[SCAN+rVV10] AsBrTe (space group #12): formation energy = -0.33 eV/atom
[DFT (PBEsol)] P4PdSi3 (space group #121): formation energy = -0.24 eV/atom
[mBJ] Cu2HgSSe3Si (space group #8): electron effective mass = 0.16 m_e
[rVV10] C6H12CuN2O8 (space group #2): volume = 8.9 Å³/atom [lab value: volume 9.14 Å³/atom (100 K, diffraction)]
[HISS] Rh2Pt7 (space group Fmmm): volume = 14.7 Å³/atom
[DFT (PBEsol)] F6Mg2Sn (space group #189), [0001] axis strained uniaxially by +0.5%: lattice constant a = 5.095 Å, lattice constant c = 5.434 Å, density = 3.824 g/cm³, mean distance to the nearest neighbour = 2.054 Å, shortest distance from Sn to its first shell of neighbours = 2.443 Å, longest distance from Sn to its first shell of neighbours = 2.443 Å
[r2SCAN+rVV10] Bi3S4 (space group #166): volume = 26.2 Å³/atom
[DFT (PBEsol)] ordered CdSe0.125Te0.875 (space group #42): theoretical band gap = 0.55 eV
[DFT-LDA] FePt3 (space group #139), (001) biaxial strain, ε = -0.75%: orbital moment of the most magnetic element = 0.091 μB, energy relative to the unstrained cell = 1.787 meV/atom, mean in-plane stress, positive in tension = -2.606 GPa
[GFN1-xTB (tight binding)] NiRu9 (space group #187): shear modulus (Hill average) = 81.13 GPa, Young's modulus (Hill average) = 211.0 GPa, elastic constant C11 = 365.7 GPa, elastic constant C12 = 103.9 GPa, elastic constant C13 = 87.72 GPa, elastic constant C33 = 304.1 GPa
[DFT (PBEsol)] ordered AgAl0.5Ga0.5O2 (space group #12): formation energy = -1.69 eV/atom
[PET-OMat-S (machine-learned potential)] Al5Co2Ir2Pd (space group #12): volume = 13.2 Å³/atom
[MACE-MPA-0+D3(BJ) (machine-learned potential)] ordered Hg0.2Mg0.8Se0.4Te0.6 (space group #160): shear modulus (Hill average) = 12.90 GPa, Young's modulus (Hill average) = 35.30 GPa, elastic constant C11 = 67.39 GPa, elastic constant C12 = 36.46 GPa, elastic constant C13 = 30.77 GPa, elastic constant C33 = 71.97 GPa
[DD-r2SCANH] HfOSe (space group #129), (110) biaxial strain, ε = -2.25%: theoretical smallest direct gap = 1.555 eV
[PBEsol+D3(BJ)] GaO2SbSe (space group #99), (001) biaxial strain, ε = +1.5%: theoretical band gap = 0.18 eV
[DFT (r2SCAN)] AlGaMgSe3Te (space group #1): elastic Debye temperature = 237.0 K
[SevenNet-0 (machine-learned potential)] UCuP2 (space group P4/nmm): formation energy = -0.69 eV/atom
[r2SCAN+SOC] Sc3Rh2Pt (space group P4/mmm): formation energy = -1.16 eV/atom
[HSE06+D3(BJ)] Bi2Te3-type In2Te3, under 2 GPa: theoretical band gap = 0.00 eV [lab value: In2Te3 (α, F-43m) at ambient pressure: band gap 1.1 eV (298 K)]
[MACE-MPA-0 (machine-learned potential)] CaCu2GeTe4 (space group #39): transverse speed of sound in a polycrystal = 1.627 km/s, elastic Debye temperature = 174.8 K
[r2SCAN+rVV10] AuCu2Hf2In2Ni (space group #115): density of states within about 0.2 eV of the Fermi level = 0.210 states/eV per atom
[DFT (PBEsol)] Cu4IrMo (space group #216): Poisson's ratio (Hill average) = 0.322, longitudinal speed of sound in a polycrystal = 5.461 km/s, transverse speed of sound in a polycrystal = 2.800 km/s, elastic Debye temperature = 405.9 K
[optB88-vdW] ordered Zr1.5Ti0.5CSn (space group #156): density of states within about 0.2 eV of the Fermi level = 0.451 states/eV per atom
[r2SCAN0] BCu2InSe4 (space group #39): onset of strong absorption (10 per μm) = 2.843 eV, reflectance at 589 nm = 27.03 %, refractive index at 589 nm = 3.160, extinction coefficient at 589 nm = 0.124, refractive index at 193 nm = 2.765, extinction coefficient at 193 nm = 1.788
[HISS] ordered Ta0.5Nb0.5W3S6Se2 (space group #44): theoretical band gap = 0.00 eV
[DFT (r2SCAN)] Sr2Pt3LiAs4 (space group P-4m2), on the lattice of Sr2Pt3LiSb4 (remark: doubtful): density of states within about 0.2 eV of the Fermi level = 0.352 states/eV per atom
[DFT-LDA] Au3NaTe4Zr (space group #111), (100) biaxial strain, ε = -3.6%: hole mass (harmonic mean over directions) = 0.600 m_e
[rVV10] NbZr2Te3SSe2 (space group Cm): lowest optical phonon at the zone centre (negative if imaginary) = 48.18 cm⁻¹
[DFT (r2SCAN)] CLu3P (space group #63): volume = 19.0 Å³/atom
[DFT (r2SCAN)] CdPb6STe6 (space group #160), ε_biax = +1% in the (0001) plane, all other strains zero: energy relative to the unstrained cell = 1.928 meV/atom, mean in-plane stress, positive in tension = 0.982 GPa
[DFT (PBEsol)] La2Pt5Si2 (space group #123): bulk modulus = 143 GPa
[SCAN] CaB2O4 (space group Cccm): electron effective mass = 1.10 m_e